Formula  Space group  Case  observed  Functional  Remark  Magnetic moment per atom [μ_B/atom]
rhombohedral RbFeF6  R-3m  magnetic ordering: UUD  -  EV93  -  0.12
CoIrNi2Cu2  C2/m  on the lattice of CoIrPt2Cu2  -  LDA  -  0.52
tetragonal Ni3Co4Ga  P4/mmm  -  -  PBEsol  -  0.95
VF3  Pm-3m  -  -  PBEsol  -  0.50
tetragonal PtNi4  I4/mmm  AFM, alternating (110) planes  -  v2-sregTM  -  0.00
Mn4SnSe8  R-3m  spins ferromagnetic  -  r²SCAN  -  1.08
tetragonal Li2MnSiSe4  I-42m  -  -  PBEsol  -  0.62
rhombohedral FeSnPb2O6  R3  -  -  r²SCAN  -  0.40
tetragonal Mn4NiAl5  P4/mmm  (100) plane strained biaxially by -1%  unstrained Ni0.2Mn0.8Al (alloy, Pm-3m): saturation moment per atom = 0.62 μB (4 K, vibrating sample magnetometry)  r²SCAN  -  1.05
orthorhombic CaGdIrPt  Amm2  -  -  r²SCAN  -  1.75
triclinic C6H23N3NiO7Te  P-1  -  -  rVV10  -  0.05
trigonal Ti2TaV3C4  P-3m1  at 12 GPa  -  HISS  doubtful: the cell isn't fully relaxed  0.29